{"compound": "Mn2FeIr2CoAl2", "space_group": "P-4m2, no. 115", "method": "HISS", "volume [Å³/atom]": 13.8}
{"compound": "LiCuSiS3", "space_group": "P1, no. 1", "system": "(1+1) SL", "method": "r²SCAN", "remark": "doubtful", "hole mass (harmonic mean over directions) [m_e]": 0.792}
{"compound": "platinum diselenide", "space_group": "Pa-3, no. 205", "method": "WC", "computed band gap [eV]": 0.00, "lab value": "PtSe2 (1T, P-3m1): band gap = 0.62 eV (film, bilayer, scanning tunneling spectroscopy)"}
{"compound": "α-VIr", "method": "GGA-PBEsol", "density of states within about 0.4 eV of the Fermi level [states/eV per atom]": 0.752}
{"compound": "SrNiCuSi", "space_group": "P63mc", "method": "AM05", "computed band gap [eV]": 0.00}
{"compound": "Ti2AlO", "space_group": "P6_3/mmc, no. 194", "method": "r²SCAN+D3(BJ)", "density of states within about 0.4 eV of the Fermi level [states/eV per atom]": 0.563}
{"compound": "tetragonal yttrium niobate", "method": "GGA-PBEsol", "computed band gap [eV]": 3.83, "lab value": "YNbO4 (monoclinic fergusonite, C2/c): band gap = 4.55 eV (powder, UV-vis diffuse reflectance)"}
{"compound": "CrRu3Zn2", "space_group": "P4/mmm", "method": "MACE-MPA-0 (machine-learned potential)", "formation energy [eV/atom]": 0.06}